Simulation summary

compound; space group; system; expt.; theory; calculated energy band gap [eV]
CaCd2ZnO4; Pm; [010], [001] shear strain component = +1.2%; -; HSE06@PBE; 2.01
BaHfSiCl; R3m; -; -; DFT (PBE); 0.00
PtPdSi2; Pmc2_1; [010], [100] shear strain component = +1.5%; -; DFT (PBEsol); 0.00
Heusler FeCo2Ge; Fm-3m; -; -; RPBE; 0.00
niobium phosphide; I4_1md; biaxially strained by +3% in the (110) plane; unstrained NbP (non-centrosymmetric tetragonal, I41md): band gap = 0 eV (metallic, no gap); DFT (PBE); 0.00
LuCuNBr; P3m1; on the lattice of LuCuNI; -; hybrid DFT (HSE06); 2.98
TaS2; -; sheet, +1.5% biaxial strain in its plane; -; WC; 0.00
Pb4Se3S; Pm-3m; -; -; hybrid DFT (HSE06); 0.85